## Mg2Sc2Rh3 [R-3m]
HSE12 results
calculated band gap E_g: 0.00 eV

## TiIrCuGa [F-43m]
HSE results
calculated band gap E_g: 0.00 eV

## InAlBAs3 [Pmn2_1], same cell size and shape as InAlBP3
HSE results
calculated band gap E_g: 0.73 eV

## Pd6CuAu2Zn3 [Cmmm]
DFT-LDA results
calculated band gap E_g: 0.00 eV

## SnCu [P6/mmm]
DFT-LDA results
calculated band gap E_g: 0.00 eV

## ordered Zr2In0.5Ga0.5 [C2/m]
optB88-vdW results
calculated band gap E_g: 0.00 eV

## SmGaSe2 [Pm]
PBEsol+SOC results
calculated band gap E_g: 0.00 eV

## CaLaAuZn [F-43m]
HSE results
calculated band gap E_g: 0.00 eV

## CaWO4 [I4_1/a], +1.12% [110]/[001] shear strain
GLLB-SC results
calculated band gap E_g: 6.70 eV

## TaIr5 [P2/m]
DFT-LDA results
calculated band gap E_g: 0.00 eV

## CdGa4P4Se [R3m]
GW (G0W0 from PBE) results
calculated band gap E_g: 2.09 eV

## MgCd5Se2Te4 [P3m1]
LC-ωPBE results
calculated band gap E_g: 5.67 eV

## ordered Zr0.5Ti0.5Se3 [Pm]
PBEsol+DMFT results
calculated band gap E_g: 0.38 eV

## In2C3N6 [C2/m], uniaxial strain ∥ [100]: -3%
evGW0@PBEsol results
calculated band gap E_g: 3.11 eV

## LuCo2Ge2 [I4/mmm]
HSE results
calculated band gap E_g: 0.00 eV

## ScAuS2 [P3m1]
r2SCANh results
calculated band gap E_g: 2.16 eV

## AlB2-type HfB2 [P6/mmm], +3% axial strain along [11-20] at fixed cross-section
MN12-SX results
calculated band gap E_g: 0.00 eV
expt.: unstrained HfB2 (P6/mmm): band gap 0 eV (a metal, no gap)

## HfMoSe2Te2 [P-3m1], same cell size and shape as HfZrSe2Te2
HSE results
remark: doubtful: the gap is so narrow that the bands may be crossed or inverted
calculated band gap E_g: 0.13 eV

## MgO, uniaxial strain ∥ [110]: +0.8%
HSE results
calculated band gap E_g: 6.45 eV
expt.: unstrained MgO (Fm-3m): band gap 7.8 eV

## B4N2PAs [P3m1]
MS-B86bl results
calculated band gap E_g: 0.00 eV

## PdInSn [P6_3mc]
r²SCAN results
calculated band gap E_g: 0.00 eV

## FeSeS [Pmn21], +0.75% shear strain between [010] and [001]
RS-DDH results
calculated band gap E_g: 1.19 eV

## Sc2CdSi2 [P4/mbm]
LDA (VWN) results
calculated band gap E_g: 0.00 eV

## Ba2Ga4Se3STe4 [Pm]
TASK results
calculated band gap E_g: 2.02 eV